Computed values

At the DFT (PBEsol) level, Ta3Nb2C5 (C2/m) shows an average DOS within approximately ±0.4 eV of the Fermi level of 0.331 states/eV per atom.
At the DFT (PBE) level, a neutral As monovacancy (site 3 of 3) in Al5 As6 In1 (P-3m1) (36-atom supercell, referenced to the pure elements) shows a formation enthalpy of 1.31 eV.
According to PW91, S1 Se1 Zn2(11-20) (R3m) (7.8 Å thick layer) has an electron affinity (EA) of 3.70 eV.
According to DFT (PBEsol), the (001) surface of WMo2 (Fmmm) (6.7 Å film) has a work function φ of 4.77 eV.
According to DFT (PBEsol), Ge3 S1 Se1 Te1(11-20) (P3m1) (7.9 Å thick layer) (remark: doubtful: the cells may differ in a second way, such as a distortion that only some of them made, so their differences needn't come from the stated change) has a computed energy band gap of 0.68 eV.
According to HSEsol, an atomically thin sheet of Bi1 I1 Te1 (P3m1) (2-layer) has a computed energy band gap of 1.64 eV. In experiments on bulk Bi1 I1 Te1 (P3m1), the optical gap is 0.46 eV (light polarised E parallel to c, possibly direct transition).
At the DFT (r2SCAN) level, an O atom occupying a B lattice site in α-MoB₂ (on 1 of 16 sublattice sites) shows an average DOS within approximately ±0.4 eV of the Fermi level of 0.436 states/eV per atom.
According to DFT (PBE), L12 Ag₃In has an a of 4.235 angstrom, a density of 9.582 g/cm^3, a mean nearest-neighbour distance of 2.995 angstrom and a shortest nearest-neighbor distance of 2.995 angstrom. Measurements on it find a = 4.144 Å (diffraction).
At the DFT-LDA level, Hf2Sn2Se3S5 (Cm) (remark: doubtful: it includes the strain energy of another functional's geometry) shows an E_form of -0.95 eV per atom.
According to DFT (PBE), rhombohedral LaFeO₃ (R-3c) has an a of 5.622 angstrom and a lattice parameter c of 13.47 angstrom.
At the DFT (PBEsol) level, a neutral La monovacancy in La1 Nb1 O4 (I4₁/a) (24-atom supercell) shows a net magnetic moment of the simulation cell (spin only) of 3 μB and a largest local spin magnetic moment μ_spin of 0.386 μB.
According to DFT (r2SCAN), C2 Mo2 Nb1 Ta1 (P3m1) has an average DOS within approximately ±0.4 eV of the Fermi level of 0.373 states/eV per atom.
At the PBE+D3(BJ) level, an atomically thin sheet of Ga2 Se1 Te1 (P6₃mc) (2-layer) (remark: doubtful) shows an electron affinity (EA) of 3.86 eV.
At the MACE-MPA-0 (machine-learned potential) level, Ni1 Pt1 Si2 (P4mm) shows an E_form of -0.49 eV per atom.
According to DFT (PBEsol), VO2 (I41/amd) has an average DOS within approximately ±0.4 eV of the Fermi level of 0.618 states/eV per atom, a spin polarisation of the electronic states near the Fermi level of 87.12 % and a largest local spin magnetic moment μ_spin of 0.810 μB.
According to PBE+D3, Cs5 Na1 O12 Rb6 (Pmm2) has an average volume per atom of 23.7 Å3/atom.